1. CdZn3O4 (Cm): PBEsol formation energy per atom -1.34 eV atom⁻¹
2. CaCu5-type LaCu5: AM05 formation energy per atom -0.11 eV atom⁻¹; vs lab value: formation enthalpy -75.7 kJ/mol (298 K)
3. TiSiO4 (F-43m): LAK minimum optical phonon frequency ω_min at the Γ point (imaginary modes negative) -29.52 cm⁻¹
4. InAuPdSb (P3m1), cell parameters taken from InAuCuSb: PBEsol phonon-limited basal-plane resistivity at 300 K 12.49 μΩ cm, phonon-limited resistivity along the c axis at 300 K 29.39 μΩ cm, total EPC strength λ 0.488, electron mean free path at 300 K 8.278 nm
5. HfTi2C3 (I4/mmm): PET-OMAD-S (machine-learned potential) elastic stiffness constant C44 138.1 GPa, Hill-averaged Poisson ratio 0.225, longitudinal acoustic velocity (polycrystalline average) 7.605 km s⁻¹, speed of sound (shear waves, polycrystal) 4.530 km s⁻¹, Debye temperature from elastic constants 675.6 K
6. CuPt (P-6m2): PBE+SOC electronic density of states near the Fermi level (within about 0.2 eV) 0.441 states/eV per atom, mean Fermi velocity ⟨vF⟩ 6.676 10⁵ m/s
7. CaPb2P2 (P-3m1): PBEsol VRH shear modulus G 19.46 GPa, isotropic Young's modulus in the Voigt–Reuss–Hill (VRH) scheme 49.10 GPa, elastic stiffness constant C11 82.62 GPa, elastic stiffness constant C12 27.26 GPa, elastic stiffness constant C13 16.82 GPa, elastic stiffness constant C33 42.45 GPa
8. InAuPtSn (P3m1): PBEsol resistivity–mean free path product in the basal plane 8.208 10⁻¹⁶ Ω m², ρλ product along [001] 18.55 10⁻¹⁶ Ω m²
9. KNa2CuO2 (I4mm), at p = 4 GPa: LDA computed E_gap 1.92 eV
10. tetragonal BaO2, (001) in-plane biaxial strain of +2.4%: SevenNet-0 (machine-learned potential) (remark: without LO-TO splitting) highest optical phonon frequency at Γ 862 cm⁻¹; vs lab value: unstrained BaO2 (I4/mmm): highest zone-centre phonon 843 cm⁻¹ (powder, Raman)
11. TaNbC2 (P-6m2): r2SCAN volume per atom 11.6 Å³/atom
12. TiN, (110) in-plane biaxial strain of -0.5%: PBEsol bulk resistivity at room temperature 13.8 μΩ cm; vs lab value: unstrained TiN (rock-salt, Fm-3m): resistivity 25 μΩ cm
13. CaC2-type LuC2: MACE-MPA-0 (machine-learned potential) volume per atom 12.7 Å³/atom
14. ZrTi2C3 (Immm): PBE volume per atom 11.2 Å³/atom
15. rock-salt CaTe (Fm-3m), +2% biaxial strain in the (001) plane, other dimensions held: PET-OMat-S (machine-learned potential) strain energy per atom 7.341 meV per atom, mean in-plane stress (negative in compression) 1.668 GPa
16. TaP (P63/mmc), cell parameters taken from VP: PBE (remark: doubtful) mean Fermi velocity ⟨vF⟩ 4.308 10⁵ m/s